Computed values

## monoclinic C10H6Al2F4N4 [No. 12]
PBEsol+D3(BJ) results
calculated smallest direct gap: 3.783 eV

## monoclinic Sr2ZnO2I2 [No. 12]
DFT (PBEsol) results
calculated smallest direct gap: 3.365 eV

## XeF4 [I4/m], +3% shear strain between [001] and [110]
mBJ results
calculated smallest direct gap: 5.398 eV

## 4H-germanium, +1.5% shear strain between [11-20] and [1-100]
HSE06 hybrid DFT results
calculated smallest direct gap: 0.467 eV
median energy of the optical transitions: 3.780 eV

## coronene (C24H12), at 3 GPa
HISS results
calculated smallest direct gap: 3.100 eV
measured: C24H12 (P21/c): optical gap 2.8 eV (film, 100 nm, electron energy-loss spectroscopy)

## SiTe2 [P21/c]
DFT-LDA results
calculated smallest direct gap: 1.166 eV

## SnGeSTe [Pm], +3% uniaxial strain along [010]
r2SCAN0 results
calculated smallest direct gap: 1.641 eV

## Na2SrBe2F8 [R-3m], +3.6% shear strain between [11-20] and [1-100]
DFT (PBEsol) results
remark: doubtful: the cell's symmetry or starting geometry may have kept it from a lower structure
calculated smallest direct gap: 7.009 eV

## tetragonal Sr2RhH5 [No. 107]
DFT (PBEsol) results
calculated smallest direct gap: 0.760 eV

## monoclinic Ba4Zn2PNAs2 [No. 6], -1.5% biaxial strain in the (001) plane, other dimensions held
r2SCAN meta-GGA results
calculated smallest direct gap: 0.688 eV

## tetragonal K2NaSnOF5 [No. 107]
HSE06 hybrid DFT results
calculated smallest direct gap: 4.653 eV

## triclinic C36H32O4 [No. 2]
HSE06+D3(BJ) results
calculated smallest direct gap: 4.293 eV

## monoclinic ordered MoS0.25Se0.75Te [No. 8], at 8 GPa
r2SCAN+rVV10 results
calculated smallest direct gap: 1.035 eV

## triclinic C11H20N2S3 [No. 1]
HSE06+D3(BJ) results
calculated smallest direct gap: 3.483 eV

## monoclinic Mg3HgZn2S6 [No. 8]
PBEsol0 results
calculated smallest direct gap: 3.512 eV

## cubic barium hexafluorostannate [No. 225], +1.6% biaxial strain in the (111) plane
B3LYP results
calculated smallest direct gap: 8.247 eV

## trigonal NaAgCdSeS [No. 156], +3% uniaxial strain along [1-100], other dimensions held
M06 results
calculated smallest direct gap: 1.417 eV

## Ca5MgTe5S [Cm], +1.5% biaxial strain in the (100) plane, other dimensions held
GW (G₀W₀@r2SCAN) results
calculated smallest direct gap: 3.514 eV

## cubic potassium chlorostannate, -2% biaxial strain in the (001) plane
HSE06@PBE results
calculated smallest direct gap: 3.639 eV

## tetragonal Cs2ScI5 [No. 123], -1.5% uniaxial strain along [001]
MS-PBEl results
calculated smallest direct gap: 2.509 eV

## C6H6N2O4S [Cc], +0.75% shear strain between [001] and [010]
HSE06+D3 results
calculated smallest direct gap: 3.921 eV
energy relative to the unstrained cell: 0.002 meV/atom
shear stress: 0.029 GPa

## tetragonal ordered Cs0.5Rb0.5CaBi [No. 99]
DD-r2SCANH results
calculated smallest direct gap: 2.049 eV

## Y2O2Te [I4/mmm], -1% biaxial strain in the (110) plane
HSE06 hybrid DFT results
calculated smallest direct gap: 3.022 eV
hole mass (harmonic mean over directions): 0.411 m_e

## SiSe2 [C2/c]
HSE06 hybrid DFT results
calculated smallest direct gap: 1.780 eV

## trigonal TlSnSbBr6 [No. 149]
rSCAN results
calculated smallest direct gap: 2.263 eV

## orthorhombic YScGaN3 [No. 44]
HSE06 hybrid DFT results
calculated smallest direct gap: 2.705 eV

## triclinic Na8Mo2N4SO3 [No. 1], at 7.5 GPa
sX-LDA results
calculated smallest direct gap: 3.255 eV

## tetragonal CdPb4S3Se2 [No. 139], on the lattice of MgPb4S3Se2
HSE06 hybrid DFT results
calculated smallest direct gap: 1.321 eV

## Mg3Hg4Se2Te5 [R3m], on the lattice of Cd3Hg4Se2Te5
PBEsol+D3(BJ) results
remark: doubtful: the gap is so narrow that the bands may be crossed or inverted
calculated smallest direct gap: 0.120 eV

## orthorhombic barium metaniobate [No. 51], +2.4% biaxial strain in the (001) plane, other dimensions held
HSE06 hybrid DFT results
calculated smallest direct gap: 3.654 eV
measured: unstrained BaNb2O6 (C2221): band gap 3.84 eV (powder, diffuse reflectance)

## YTaO4 [P-4m2]
GW (G₀W₀@PBE) results
calculated smallest direct gap: 4.072 eV
measured: YTaO4 (C2/c): optical gap 5.0 eV (single crystal, absorption edge from Tauc plots of polarized transmittance)

## K3Ag2AuAs2 [C2/m], -1.2% biaxial strain in the (001) plane
HSE06 hybrid DFT results
calculated smallest direct gap: 1.454 eV